According to GGA-PBEsol, delta-AuSn (space group P6₃/mmc) has a heat of formation of -0.2 eV/atom. Experiment gives it a formation enthalpy of -30.5 kJ/mol (at 273 K, by metal solution calorimetry). According to r2SCAN+SOC, HfZrZnN (space group Amm2) (1 + 1 superlattice) (remark: doubtful: it includes the strain energy of another functional's geometry) has a heat of formation of -1.1 eV/atom. According to GGA-PBEsol, TiGaRuIr (space group R-3m) (4 + 4 superlattice) has a heat of formation of -0.7 eV/atom. According to LAK, HfNbSe₂Te₂ (space group P3m1) (remark: doubtful: it includes the strain energy of another functional's geometry) has a heat of formation of -0.9 eV/atom.